| Crystal | Space group | Case | experiment | Method | Remark | Result |
|---|---|---|---|---|---|---|
| ScCo4Al8 | Immm | - | - | HSE | - | near-Fermi-level density of states (DOS, window half-width ≈ 0.4 eV) 0.381 states/eV per atom |
| Zr4SnC2Sb | P-6m2 | H_i⁰ center, 32-site supercell | - | r²SCAN | - | near-Fermi-level density of states (DOS, window half-width ≈ 0.4 eV) 0.400 states/eV per atom |
| Cu2GeSeTe2 | Cm | - | - | vdW-DF-cx | - | near-Fermi-level density of states (DOS, window half-width ≈ 0.4 eV) 0.289 states/eV per atom |
| Pt2AgSn4 | R-3m | - | - | HSE | - | near-Fermi-level density of states (DOS, window half-width ≈ 0.4 eV) 0.305 states/eV per atom |
| LaCu2GeSi | I4mm | Sb_Si center, 1-in-5 replacement | - | GGA-PBEsol | - | near-Fermi-level density of states (DOS, window half-width ≈ 0.4 eV) 0.254 states/eV per atom |
| YbAgSe2 | P212121 | Pb substituting for Ag, 1 in 8 | - | r²SCAN | doubtful: two programs disagree under PBEsol | near-Fermi-level density of states (DOS, window half-width ≈ 0.4 eV) 2.968 states/eV per atom |
| Sr2MgCu3As4 | P-4m2 | Al_As center (site 2 of 3), 1-in-16 replacement | - | r2SCAN+rVV10 | - | near-Fermi-level density of states (DOS, window half-width ≈ 0.4 eV) 0.177 states/eV per atom |
| titanium trialuminide | I4/mmm | In_Al center (site 3 of 5), In doping level: 8.33% | - | HISS | - | near-Fermi-level density of states (DOS, window half-width ≈ 0.4 eV) 0.273 states/eV per atom |
| Nb6TaMo4Ti | Immm | - | - | GGA-PBEsol | - | near-Fermi-level density of states (DOS, window half-width ≈ 0.4 eV) 1.007 states/eV per atom; ΔE_mix vs. Immm Nb6Mo5Ti and Immm Nb6Ta5Ti 0.177 meV per atom |
| CaCo2As2 | I4/mmm | - | ordered moment 0.37 μB (for Co, 10 K, saturation magnetisation) | GGA-PBEsol | - | near-Fermi-level density of states (DOS, window half-width ≈ 0.4 eV) 0.649 states/eV per atom; spin polarization around the Fermi energy 8.45 %; largest atomic spin magnetic moment 0.599 μB |
| Rh4CuZnGa2 | P4/mmm | Pt substituting for Cu, 1 in 4 | - | optB86b-vdW | - | near-Fermi-level density of states (DOS, window half-width ≈ 0.4 eV) 0.623 states/eV per atom |
| Mn7VB8 | Cc | far configuration | - | HSE | - | near-Fermi-level density of states (DOS, window half-width ≈ 0.4 eV) 0.279 states/eV per atom; spin polarization around the Fermi energy -5.22 %; total spin moment ms of the cell 37.07 μB; largest atomic spin magnetic moment 3.007 μB |
| Hf3Zr3FeBi2 | P31m | Ti_Zr center, 1-in-9 replacement | - | optB88-vdW | - | near-Fermi-level density of states (DOS, window half-width ≈ 0.4 eV) 0.868 states/eV per atom |
| L12 Ni3Sn | Pm-3m | - | - | r2SCAN+rVV10+SOC | - | near-Fermi-level density of states (DOS, window half-width ≈ 0.4 eV) 0.759 states/eV per atom |
| Y8As3Te4Se | R-3m | Lu_Y center (next to 3 As and 3 Te), 1-in-16 replacement | - | HSE | - | near-Fermi-level density of states (DOS, window half-width ≈ 0.4 eV) 0.329 states/eV per atom |
| TiRh4Al3 | P4/mmm | V_Al⁰ center (site 2 of 3), 32-site supercell | - | SOGGA | - | near-Fermi-level density of states (DOS, window half-width ≈ 0.4 eV) 0.387 states/eV per atom |
| Sc3HfAl8 | Cm | - | - | GGA-PBEsol | - | near-Fermi-level density of states (DOS, window half-width ≈ 0.4 eV) 0.492 states/eV per atom |
| Rh3Ni2 | I4/mmm | V_Rh⁰ center (next to 4 Ni and 8 Rh), 25-site supercell | - | GGA-PBEsol | doubtful: the cells may be in different spin or electronic states, so their differences needn't come from the stated change | near-Fermi-level density of states (DOS, window half-width ≈ 0.4 eV) 1.736 states/eV per atom |
| Co5Ni3Ag2 | P3m1 | Rh substituting for Co (site 5 of 5), 20% Rh | - | rMS-RPBEl | - | near-Fermi-level density of states (DOS, window half-width ≈ 0.4 eV) 0.867 states/eV per atom; spin polarization around the Fermi energy -55.34 %; total spin moment ms of the cell 10.02 μB; largest atomic spin magnetic moment 1.980 μB |
| Ni5Cu7 | P3m1 | - | - | BLYP | - | near-Fermi-level density of states (DOS, window half-width ≈ 0.4 eV) 0.887 states/eV per atom; spin polarization around the Fermi energy -37.61 %; largest atomic spin magnetic moment 0.482 μB |
| D022 tantalum trialuminide | - | - | - | HSE | - | near-Fermi-level density of states (DOS, window half-width ≈ 0.4 eV) 0.121 states/eV per atom |
| Pd8Te7Cl | P-3m1 | far configuration | - | MS0 | - | near-Fermi-level density of states (DOS, window half-width ≈ 0.4 eV) 0.508 states/eV per atom |
| V2FeGa | Ama2 | neutral antisite vanadium on the Ga sublattice, 32-site supercell | - | HSEsol | - | near-Fermi-level density of states (DOS, window half-width ≈ 0.4 eV) 0.471 states/eV per atom |
| Ca6Ag16N | Im-3m | V_Ag⁰ center (12-fold site), 46-site supercell | - | GGA-PBEsol | - | near-Fermi-level density of states (DOS, window half-width ≈ 0.4 eV) 0.374 states/eV per atom |